Calculated properties

formula; symmetry; system; method; volume [Å³/atom]; expt.
Y3In; Pm-3m, cubic; -; DFT (PBE); 29; -
BaTaWO6; P2/m, monoclinic; no spin; r2SCAN meta-GGA; 13; -
CsKPb2F6; Fm-3m; -; r2SCAN meta-GGA; 22; -
Pd6Al2Si; P-62m, hexagonal; -; r2SCAN meta-GGA; 14; -
lithium hydride; P6_3/mmc, hexagonal; -; DFT (PBE); 9; LiH (Fm-3m): volume 8.45 Å³/atom (diffraction)
CoRuO4; I4_1md, tetragonal; -; r2SCAN meta-GGA; 9; -
ErSbTe3; R3m; -; r2SCAN+rVV10; 33; -
Tl3NbS4; P-43m; -; HSEsol; 54; -
Sc2Mg3Ni2; Cmmm; -; r2SCAN meta-GGA; 19; -
Ta2N3; Pnma, orthorhombic; -; DFT (PBE); 13; -
KMn4AsTe3; I4mm; -; r2SCAN+rVV10; 27; -
Li5Fe2N4; I222, orthorhombic; -; DFT (PBE); 10; -
Pd2ZnP; Pmn2_1, orthorhombic; -; r2SCAN meta-GGA; 15; -
Sc8HfP; P6_3/mmc, hexagonal; -; r2SCAN meta-GGA; 24; -
YPt2B; P6222; -; r2SCAN meta-GGA; 16; -
VMnSi4; P4/mmm, tetragonal; -; r2SCAN meta-GGA; 12; -